Within PBEsol, Ca4In4Sb3As (R3m) is found to have a theoretical energy gap of 0.3 eV. Within revPBE, the (11-20) Al2 Ga1 P3 surface (P3m1) (3.9 Å film) is found to have a theoretical energy gap of 2.2 eV. The (100) surface of Mn2SiGe (P21) (4.6 Å film) was studied in PBEsol, where its theoretical energy gap equals 0.0 eV. The (001) surface of ZnTa2O6 (C2) (11.7 Å film) was studied in HSE06@PBE, where its theoretical energy gap equals 5.6 eV. Measurements on bulk ZnTa2O6 (Pbcn) find a band gap of 4.36 eV. Within PBEsol, the (1 0 0) As4 B1 V1 Zn2 surface (I-4) (5.3 Å film) is found to have a theoretical energy gap of 0.3 eV. A sheet of WMoS3Se (Pm) (2 layers) was studied in LDA, where its theoretical energy gap equals 1.0 eV. Bi2 O1 S2 (P4/nmm) was studied in r2SCAN+rVV10, where its theoretical energy gap equals 1.1 eV. When Bi2 O1 S2 (P4/nmm) is measured, the optical gap is 0.99 eV (from a Tauc plot that assumes a direct transition, at an unstated temperature, by diffuse reflectance, on a powder). Ga1 La3 (Pm-3m) was studied in LDA (VWN), where its theoretical energy gap equals 0.0 eV. Measurements on it find a band gap of 0 eV (Cu3Au type, a metal, no gap). CsGaS2-mC16 (C2/c) was studied in PBE0@PBE, where its theoretical energy gap equals 5.0 eV. Within HSE06@PBE, the (10-10) wurtzite GaAs surface (P6_3mc) (13.9 Å film) is found to have a theoretical energy gap of 1.5 eV. In the lab, bulk GaAs (phase not stated) shows a band gap of 1.4 eV (n+ layer, rounded value). Within HSE06@PBE, a two-dimensional (2D) nanosheet of S1 Se1 W1 (P-3m1) (2 layers) is found to have a theoretical energy gap of 1.6 eV. In experiments on S1 Se1 W1 (P3m1), the optical gap is 1.84 eV (film, 1 layer, photoluminescence band centre). Within LDA, BAl3P4 (Cc) is found to have a theoretical energy gap of 0.9 eV. A sheet of BiPTa2O4S4 (Cm) (1 layer) was studied in HSE06, where its theoretical energy gap equals 3.3 eV. Hf1 S1 Se1 (P-3m1) was studied in PBE0@PBE, where its theoretical energy gap equals 2.0 eV. Within HSE06@PBE, the (10-10) wurtzite InP surface (P6_3mc) (14.6 Å film) is found to have a theoretical energy gap of 1.4 eV. Experimentally, InP (P63mc) has a band gap of 1.42 eV (nanostructure, 300 K, photoluminescence). the (11-20) wurtzite ZnTe surface (P6_3mc) (8.6 Å film) was studied in HSE06@PBE, where its theoretical energy gap equals 3.0 eV. In the lab, ZnTe (P63mc) shows an optical gap of 3.13 eV (nanostructure, 1.5 nm, (11-20) face, UV-Vis absorption). In1 Te1 (R3m) was studied in PBE0@PBE, where its theoretical energy gap equals 1.2 eV. In the lab, In1 Te1 (tetragonal TlSe-type, I4/mcm) shows a band gap of 0.4 eV (77 K, scanning tunnelling spectroscopy). Within HSEsol, Al1 As2 B1 Ga2 N2 (Pm) is found to have a theoretical energy gap of 0.0 eV. Within PBEsol, the (100) surface of tetragonal SrTiO3 (I4/mcm) (11.0 Å film) is found to have a theoretical energy gap of 2.5 eV. As measured, SrTiO3 (perovskite, I4/mcm) has a band gap of 3.25 eV (single crystal, 8 K, time-gated photoluminescence). Within r2SCAN, AlGa3As3Sb (Pmm2) is found to have a theoretical energy gap of 0.7 eV. Within PBE0@PBE, the (1 1 0) Ge1 Si2 surface (C2/m) (11.1 Å film, hydrogen-capped) is found to have a theoretical energy gap of 2.4 eV. The (100) surface of HfTiO4 (C2/m) (10.0 Å film) was studied in WC, where its theoretical energy gap equals 2.0 eV. Measurements on HfTiO4 (orthorhombic, Pbcn) find an optical gap of 3.42 eV (film, annealed, indirect allowed transition, XPS Hf:Ti 0.38:0.62, optical absorption). A two-dimensional (2D) nanosheet of Mo1 S6 W2 (Cm) (1 layer) was studied in HSE06@PBE, where its theoretical energy gap equals 2.4 eV. ordered CdS0.5Se0.5 (P-4m2) was studied in PBE+D3(BJ), where its theoretical energy gap equals 0.7 eV. Within r2SCAN, the (11-20) surface of NiFe (R-3m) (7.6 Å film) is found to have a theoretical energy gap of 0.0 eV. Within HSE06@PBE, Mo1 Se1 Te1 (P3m1) is found to have a theoretical energy gap of 0.6 eV. Within HSE03, a two-dimensional (2D) nanosheet of 2H-SnS2 (2 layers) is found to have a theoretical energy gap of 2.1 eV. As measured, SnS2 (P-3m1) has a band gap of 2.27 eV (monolayer). Within rSCAN, the (0 0 1) Rh1 Sn1 surface (P2_13) (10.2 Å film) is found to have a theoretical energy gap of 0.0 eV. Within PBEsol, Al2 O4 Sn1 (Ama2) is found to have a theoretical energy gap of 3.5 eV. Within r2SCAN, the (1 1 0) cubic AlN surface (F-43m) (7.7 Å film) is found to have a theoretical energy gap of 2.8 eV. As measured, bulk AlN (zincblende, F-43m) has a band gap of 5.4 eV (indirect). ordered Mg0.5Zn0.25Hg0.25Se0.25Te0.75 (Pm) was studied in B3LYP, where its theoretical energy gap equals 1.5 eV. A sheet of Zr2Se3S was studied in HSE06@PBE, where its theoretical energy gap equals 1.5 eV.